Computed values

PET-MAD-S 1.6 (machine-learned potential) gives RbKBi₂F₈ (C2/m, monoclinic) an incompressibility of 49 GPa.

LDA predicts that Fe₂Co₃Ge (P-3m1, trigonal) has a density of states within about 0.2 eV of the Fermi energy of 0.788 states/eV per atom, a near-E_F spin polarization of -54.39 % and a highest spin moment of any atom of 2.949 μB.

PET-MAD-S 1.6 (machine-learned potential) gives Cs₂PbCl₂At₂ (I4/mmm, tetragonal) (remark: without LO-TO splitting) a maximum zone-center phonon frequency (no LO-TO splitting) of 124 cm-1.

r²SCAN predicts that Ta2MoCN2 (Ama2) has a volume per atom of 11 Å³/atom.

PBEsol predicts that CdSnPAs (I2₁2₁2₁, orthorhombic) (remark: without LO-TO splitting) has a maximum zone-center phonon frequency (no LO-TO splitting) of 318 cm-1.

HSE06 gives GaAl₃As₄ (P-43m, cubic) a calculated direct band gap of 2.097 eV. When Ga0.25Al0.75As (alloy, F-43m) is measured, the smallest direct gap is 2.42 eV (300 K, Schottky barrier photoresponse).

MACE-MPA-0 (machine-learned potential) predicts that Ba₆Se₃TeS₂ (C2/m, monoclinic) has a formation energy per atom of -2.0 eV atom⁻¹.

HSE06 predicts that Hf₂SnGeO₈ (Cmmm, orthorhombic) has a calculated energy band gap of 3.7 eV.

HISS predicts that ScGaN₂ (Pmm2, orthorhombic) has a calculated energy band gap of 3.1 eV.

EAM (force field) predicts that Ti₄NiCu (P4/mmm, tetragonal) (remark: doubtful: it relaxed to a cell whose proportions differ from the given one's by over 8%) has an elastic stiffness constant C44 of 79.01 GPa, a Poisson's ratio (Hill) of 0.353, a polycrystalline longitudinal elastic wave velocity v_l of 5.414 km s⁻¹, a transverse acoustic velocity v_T in polycrystalline form of 2.578 km s⁻¹ and a Θ_D (elastic) of 346.0 K.

DD-r2SCANH predicts that BiSbTe₅ (Cm, monoclinic) (-3% [010] uniaxial strain) has a calculated energy band gap of 0.8 eV.

PBEsol predicts that Ba₂TaO₄ (I4/mmm, tetragonal) (pressure: 4 GPa) has a calculated energy band gap of 0.0 eV.

rSCAN predicts that beta-MoGe₂ (-1.2% [100] uniaxial strain) has a volume per atom of 15 Å³/atom. Experimentally, unstrained MoGe2 (Pnma) has a volume of 15.65 Å³/atom (diffraction).

PBEsol gives Ta₃Au (Cmmm, orthorhombic) an intrinsic resistivity at 300 K of 20 micro-ohm cm.

HSEsol gives Sc₃AsS₂ (Immm, orthorhombic) a Θ_D (elastic) of 510.9 K.

r2SCAN+SOC gives Ga₃AlP₂Bi₂ (R3m, rhombohedral) a volume per atom of 26 Å³/atom.

r2SCAN+SOC gives BaZn₂BiP (F222, orthorhombic) a density of states within about 0.4 eV of the Fermi energy of 0.247 states/eV per atom.

r2SCAN+rVV10 predicts that W2STe3 (Cm) has an a of 5.955 angstrom, a b of 3.438 angstrom, a cell length c of 13.77 angstrom, a D_calc of 9.218 g cm⁻³, a ⟨d_NN⟩ of 2.625 angstrom and an average distance from Te to its 3 nearest neighbors of 2.711 angstrom.

r²SCAN predicts that NbVO₅ (Pnma, orthorhombic) (remark: without LO-TO splitting) has a maximum zone-center phonon frequency (no LO-TO splitting) of 1046 cm-1.

TM predicts that YIn₄N₅ (I-4m2, tetragonal) has a calculated energy band gap of 0.0 eV.

r²SCAN gives CaGeAs₂O₈ (C2/m, monoclinic) (remark: without LO-TO splitting) a maximum zone-center phonon frequency (no LO-TO splitting) of 946 cm-1.

r²SCAN gives ZnCdN₁₂ (P1, triclinic) a volume per atom of 15 Å³/atom.

r2SCAN+SOC predicts that Y₂CuTe (R3m, rhombohedral) has a formation energy per atom of -0.8 eV atom⁻¹.

r²SCAN gives Fr₂MnI₂Cl₄ (I4/mmm, tetragonal) (+1% (001) biaxial strain, out-of-plane dimension fixed) (remark: without LO-TO splitting) a maximum zone-center phonon frequency (no LO-TO splitting) of 340 cm-1.

PBEsol predicts that SrLaNb₂O₆ (I-42m, tetragonal) has a lowest Γ-point phonon frequency excluding acoustic modes (imaginary reported as negative) of -66.72 cm-1.

PBEsol gives MgAlInSe₄ (Imma, orthorhombic) an incompressibility of 61 GPa.

MS2 predicts that Ti₂Ni (I4/mmm, tetragonal) has a density of states within about 0.2 eV of the Fermi energy of 0.703 states/eV per atom and a mean Fermi velocity ⟨v_F⟩ of 3.749 10⁵ m/s.

rVV10 gives Sn₅GeAs₆ (Cm, monoclinic) a lowest Γ-point phonon frequency excluding acoustic modes (imaginary reported as negative) of 41.42 cm-1.

PBEsol gives LiAg₄Cl₅ (I4/m, tetragonal) an incompressibility of 51 GPa.

LDA predicts that NbPt (Pmma, orthorhombic) has a volume per atom of 16 Å³/atom.

r²SCAN gives Ca₂Zn₃S₅ (R3m, rhombohedral) a D_calc of 3.076 g cm⁻³, a ⟨d_NN⟩ of 2.423 angstrom, an a of 3.997 angstrom, a cell length c of 51.11 angstrom and an average of the 4 shortest interatomic distances from the Ca site of 2.644 angstrom.

EAM (force field) predicts that MgZr₄Ag (P4/mmm, tetragonal) has a volume per atom of 22 Å³/atom.